Ta2W3CN4 (P3m1) by DFT (PBEsol) -> electronic density of states near the Fermi level (within about 0.2 eV) 0.415 states/eV per atom
Bi2FeAlO6 (C2/m), at 4 GPa by PBE+U (remark: doubtful: the result may owe much to the strain of another method's geometry) -> electronic density of states near the Fermi level (within about 0.2 eV) 0.036 states/eV per atom, spin polarization near the Fermi level 34.21 %, maximum local spin moment 4.211 Bohr magnetons
Li₆CuAl (No. 187) by optB88-vdW -> electronic density of states near the Fermi level (within about 0.2 eV) 0.392 states/eV per atom
CrMoO₆ (No. 123) by DFT (PBE) -> electronic density of states near the Fermi level (within about 0.2 eV) 0.475 states/eV per atom
Nb2SeTe3, sheet, +1.6% uniaxial strain along a shortest lattice vector, other dimensions held by DFT (PBEsol) -> electronic density of states near the Fermi level (within about 0.2 eV) 0.883 states/eV per atom, energy relative to the unstrained structure 1.005 meV atom⁻¹, in-plane uniaxial stress (+ tensile, − compressive) 0.901 N/m
FeSe, freestanding sheet, +1% uniaxial strain along a shortest lattice vector by DFT (PBE) (remark: doubtful) -> electronic density of states near the Fermi level (within about 0.2 eV) 0.711 states/eV per atom, energy relative to the unstrained structure 0.455 meV atom⁻¹, in-plane uniaxial stress (+ tensile, − compressive) 0.466 N/m
CsCl-type PtAl, -0.75% biaxial strain in the (001) plane by DFT (PBE) -> electronic density of states near the Fermi level (within about 0.2 eV) 0.342 states/eV per atom, energy relative to the unstrained structure 0.445 meV atom⁻¹, average in-plane normal stress (+ tensile, − compressive) -0.341 GPa
L10 NiFe, -0.5% biaxial strain in the (001) plane by r2SCAN meta-GGA -> electronic density of states near the Fermi level (within about 0.2 eV) 0.602 states/eV per atom, ⟨vF⟩ 5.035 10⁵ m/s, spin polarization near the Fermi level -51.84 %, maximum local spin moment 2.896 Bohr magnetons, energy relative to the unstrained structure 0.317 meV atom⁻¹, average in-plane normal stress (+ tensile, − compressive) -1.169 GPa; vs experiment: unstrained NiFe (alloy, Fm-3m): ordered moment = 2.6 μB (for Fe, neutron diffuse scattering)
Ag₃In₃GaSb (No. 6) by DFT (PBE) -> electronic density of states near the Fermi level (within about 0.2 eV) 0.373 states/eV per atom
Ir5Ge2Si3 (P4/mmm) by DFT (PBEsol) (remark: doubtful) -> electronic density of states near the Fermi level (within about 0.2 eV) 0.455 states/eV per atom
Ir3PtNiSi5 (P4mm) by DFT (PBEsol) -> electronic density of states near the Fermi level (within about 0.2 eV) 0.528 states/eV per atom
CoPtNi₂Si₄ (No. 6), -1% biaxial strain in the (001) plane by DFT (PBEsol) -> electronic density of states near the Fermi level (within about 0.2 eV) 0.289 states/eV per atom, energy relative to the unstrained structure 2.693 meV atom⁻¹, average in-plane normal stress (+ tensile, − compressive) -3.464 GPa